DFT results

[DD-r2SCANH] Al4 N3 P1 (Pm): calculated maximum bandgap in the neighbourhood of the Fermi energy = 1.981 eV, calculated HOMO-LUMO gap = 1.981 eV
[SOGGA11] zinc blende magnesium sulfide, neutral Li in an interstitial position (Li(i)), 54 atoms per supercell: calculated maximum bandgap in the neighbourhood of the Fermi energy = 3.433 eV, calculated HOMO-LUMO gap = 0.000 eV
[GGA-PBEsol] La2PdO2 (I4/mmm): calculated maximum bandgap in the neighbourhood of the Fermi energy = 0.498 eV, calculated HOMO-LUMO gap = 0.498 eV
[GGA-PBEsol] ScGa5Al2N8 (Cm), Fe substituting for Ga (site 5 of 5), 1 in 10: calculated maximum bandgap in the neighbourhood of the Fermi energy = 0.647 eV, calculated HOMO-LUMO gap = 0.647 eV
[HSE06+D3(BJ)] hafnium trisulfide (P2_1/m), Rh-for-Hf substitution (Rh(Hf)), 1 out of 8: calculated maximum bandgap in the neighbourhood of the Fermi energy = 1.333 eV, calculated HOMO-LUMO gap = 0.028 eV, total spin moment per cell = 1 Bohr magnetons, highest spin magnetic moment among all atomic sites = 0.140 Bohr magnetons; vs observed: undoped HfS3 (P21/m): band gap = 1.95 eV
[r²SCAN] Ga3 O7 V1 (R3m): calculated maximum bandgap in the neighbourhood of the Fermi energy = 3.670 eV, calculated HOMO-LUMO gap = 3.670 eV
[HSE] monoclinic CaGe2O5: calculated maximum bandgap in the neighbourhood of the Fermi energy = 4.567 eV, calculated HOMO-LUMO gap = 4.567 eV
[r2SCAN+rVV10] Ca1 Cr2 Se4 (P2/m), vanadium-for-Cr substitution (site 2 of 2), 1 out of 8: calculated maximum bandgap in the neighbourhood of the Fermi energy = 0.322 eV, calculated HOMO-LUMO gap = 0.322 eV
[BEEF-vdW] Mo3 S4 Te4 W1 (Cm), Sb-for-Te substitution (Sb(Te)) (site 4 of 4), 1 out of 16: calculated maximum bandgap in the neighbourhood of the Fermi energy = 0.310 eV, calculated HOMO-LUMO gap = 0.000 eV
[HSE] cadmium stannate (Pbam), Pb-for-Sn substitution (Pb(Sn)), 1 out of 4: calculated maximum bandgap in the neighbourhood of the Fermi energy = 1.827 eV, calculated HOMO-LUMO gap = 1.827 eV
[r2SCANh] alpha-BaHfP2O8, S-for-O substitution (S(O)) (site 3 of 3), 1 out of 32: calculated maximum bandgap in the neighbourhood of the Fermi energy = 5.592 eV, calculated HOMO-LUMO gap = 5.592 eV
[r²SCAN] S1 Se2 Zn3 (P3m1), neutral Zn vacancy (V(Zn)) (site 4 of 6), 36 atoms per supercell: calculated maximum bandgap in the neighbourhood of the Fermi energy = 2.079 eV, calculated HOMO-LUMO gap = 0.000 eV
[HSE] LaTaO4 (Cmc21), Se substituting for O (site 4 of 4), 12.5% Se: calculated maximum bandgap in the neighbourhood of the Fermi energy = 2.928 eV, calculated HOMO-LUMO gap = 2.928 eV
[HSE] Hf5 K4 O12 (P-3m1): calculated maximum bandgap in the neighbourhood of the Fermi energy = 4.730 eV, calculated HOMO-LUMO gap = 4.730 eV
[DD-r2SCANH] Be3ZnTe4 (P-43m): calculated maximum bandgap in the neighbourhood of the Fermi energy = 2.978 eV, calculated HOMO-LUMO gap = 2.978 eV
[HSE] BaB2GeO6 (R-3), Al substituting for B, 7.14% Al: calculated maximum bandgap in the neighbourhood of the Fermi energy = 5.995 eV, calculated HOMO-LUMO gap = 5.995 eV
[GW (G₀W₀@r2SCAN)] B3 Ca4 Li1 N6 (Im-3m), Ge-for-B substitution (Ge(B)), 1 out of 6: calculated maximum bandgap in the neighbourhood of the Fermi energy = 1.815 eV, calculated HOMO-LUMO gap = 1.815 eV
[TASK] Li1 N2 V1 (I-42d), Ti-for-vanadium substitution (Ti(V)), 1 out of 10: calculated maximum bandgap in the neighbourhood of the Fermi energy = 1.931 eV, calculated HOMO-LUMO gap = 0.000 eV
[rSCAN] F6 Pb2 Sr1 (Immm), neutral Sr self-interstitial (Sr(i)), 36 atoms per supercell: calculated maximum bandgap in the neighbourhood of the Fermi energy = 2.704 eV, calculated HOMO-LUMO gap = 1.568 eV
[DFT-LDA] N4 Si1 Sn1 Zn2 (Pmn2_1), Ga-for-Si substitution (Ga(Si)), 1 out of 4: calculated maximum bandgap in the neighbourhood of the Fermi energy = 1.331 eV, calculated HOMO-LUMO gap = 0.000 eV
[r2SCAN50] Hg3ZrSe2Cl6 (P21/c): calculated maximum bandgap in the neighbourhood of the Fermi energy = 6.602 eV, calculated HOMO-LUMO gap = 6.602 eV
[HISS] wolframite-type GaTaO4 (P2/c), Ni substituting for Ta, 1 in 4: calculated maximum bandgap in the neighbourhood of the Fermi energy = 2.407 eV, calculated HOMO-LUMO gap = 0.348 eV, total spin moment per cell = 1 Bohr magnetons, highest spin magnetic moment among all atomic sites = 0.432 Bohr magnetons; vs observed: undoped GaTaO4 (P2/c): band gap = 4.61 eV (powder, diffuse reflectance)
[HISS] MgSnO2 (Aem2): calculated maximum bandgap in the neighbourhood of the Fermi energy = 2.648 eV, calculated HOMO-LUMO gap = 2.648 eV
[evGW0@r2SCAN] YC3O6H3 (R3m), neutral H vacancy (V(H)), 26 atoms per supercell: calculated maximum bandgap in the neighbourhood of the Fermi energy = 5.242 eV, calculated HOMO-LUMO gap = 5.242 eV